crystal	space group	theory	average volume per atom [Å³/atom]	observed
tetragonal NbMnRu₂	P4/mmm, tetragonal	DFT (r2SCAN)	15	-
hexagonal GdReH₉	P6₃/mmc, hexagonal	DFT (r2SCAN)	8	-
monoclinic CaBi₂Ta₂O₉ (calcium bismuth tantalate)	C2/m, monoclinic	DFT (r2SCAN)	14	CaBi2Ta2O9 (Cmc21): volume 13.21 Å³/atom (diffraction)
rhombohedral MgAg₄Sb₂	R3̄m, rhombohedral	DFT (r2SCAN)	21	-
monoclinic La(CN₂)F	P2₁/m, monoclinic	DFT (r2SCAN)	13	-
tetragonal RhPtGa₄	I4₁/amd, tetragonal	DFT (r2SCAN)	17	-
trigonal Ba₉Pt₂Au₄	P3̄c1, trigonal	DFT (r2SCAN)	42	-
FeRh6Zn5	Immm	DFT (r2SCAN)	13	-
Na2C6O4Br2·4H2O	P-1	r2SCAN+rVV10	11	volume 11.65 Å³/atom (293 K, diffraction)
tetragonal Cu₄CoS₄	I4̄2m, tetragonal	DFT (r2SCAN)	16	-
rhombohedral Rb₄DyHo₃Se₈	R3̄m, rhombohedral	r2SCAN+rVV10	30	-
tetragonal BaScSi	P4/nmm, tetragonal	DFT (r2SCAN)	29	-
triclinic Ta₆S	P1̄, triclinic	DFT (r2SCAN)	17	volume 17.26 Å³/atom (diffraction)
tetragonal Y₅CSe₄	I4/m, tetragonal	DFT (r2SCAN)	23	-
tetragonal LaMg₉Rh₂	I4₁/amd, tetragonal	DFT (r2SCAN)	21	-
tetragonal Co₅ZnAl₄	P4/mmm, tetragonal	DFT (r2SCAN)	11	-
Cr	Im-3m	DFT (r2SCAN)	13	volume 11.99 Å³/atom (diffraction)
hexagonal La₃NiSn	P6₃/mmc, hexagonal	DFT (r2SCAN)	29	-
monoclinic Na₂LiPaS₄	P2/m, monoclinic	DFT (r2SCAN)	22	-
monoclinic Ag₂CuP₂O₇	C2/c, monoclinic	r2SCAN+U	13	-
tetragonal VCrMn	I4mm, tetragonal	DFT (r2SCAN)	13	-
monoclinic HgPtCl₆	C2/c, monoclinic	r2SCAN+rVV10	24	-
tetragonal Sn₄SbAs₅	I4/mmm, tetragonal	DFT (r2SCAN)	24	-
monoclinic (NH₄)₂VOF₄·H₂O	P2₁/c, monoclinic	r2SCAN+U+rVV10	8	-